Calculated properties

LiAlB4 (No. 191) by DFT (PBE) => K0 133 GPa
Li4MnSn2O7 (C2/c) by r²SCAN+U => theoretical band gap 1.63 eV
Rb3Pd2Au5 (No. 65) by r2SCAN meta-GGA => D_calc 9.04 g cm⁻³, ΔE vs. competing phases 18 meV/atom, cohesive energy 3.00 eV/atom, density of states at the Fermi level 0.20 per eV per atom
Li2AgF6 (No. 14) by r2SCAN meta-GGA (remark: the magnetic order is undecided) => highest magnetic moment on any atom 0.39 μB, volume magnetization μ0M 0.12 T, lowest energy among non-FM spin configurations, referenced to FM 0.5 meV per magnetic atom
monoclinic Ag2CO3 by an optimally tuned hybrid (PBE-based, with a spin-orbit correction) => theoretical energy difference ΔEg between the smallest direct and fundamental band gaps using the optimally tuned (OT) hybrid 0.80 eV
NdZn2Al2 (No. 139) by r2SCAN meta-GGA => D_calc 5.76 g cm⁻³, ΔE vs. competing phases -49 meV/atom, density of states at the Fermi level 0.27 per eV per atom
NaLi2BeAlS4 (Cc) by r²SCANh => volume per atom 17.5 Å³/atom
U10Si9 (No. 12) by r2SCAN meta-GGA => D_calc 12.55 g cm⁻³, cohesive energy 5.43 eV/atom, density of states at the Fermi level 0.99 per eV per atom
LiCr2VO7 (No. 1) by r²SCAN+U => volume per atom 11.5 Å³/atom
Fe7P (No. 229) by r2SCAN meta-GGA => magnetic moment per atom 2.32 μB per atom
BaCd2As2 (No. 139) by HSE06 hybrid DFT => theoretical band gap 0.44 eV [observed: BaCd2As2 (P-3m1): band gap = 0.73 eV (powder, photoluminescence)]
Li2Cu5S5 (No. 156) by r2SCAN meta-GGA => magnetic moment per atom 0.04 μB per atom
K2InBi (No. 73) by r2SCAN meta-GGA => theoretical band gap 0.28 eV
ZrCuSiAs (P4/nmm) by r²SCAN+rVV10 => magnetic moment per atom 0.00 μB per atom
HfNbSCl7 (No. 5) by HSE06 hybrid DFT => theoretical smallest direct gap 2.35 eV
K5Lu6VO13 (P-6m2) by r²SCAN+U (remark: the magnetic order is undecided) => magnetic moment per atom 0.08 μB per atom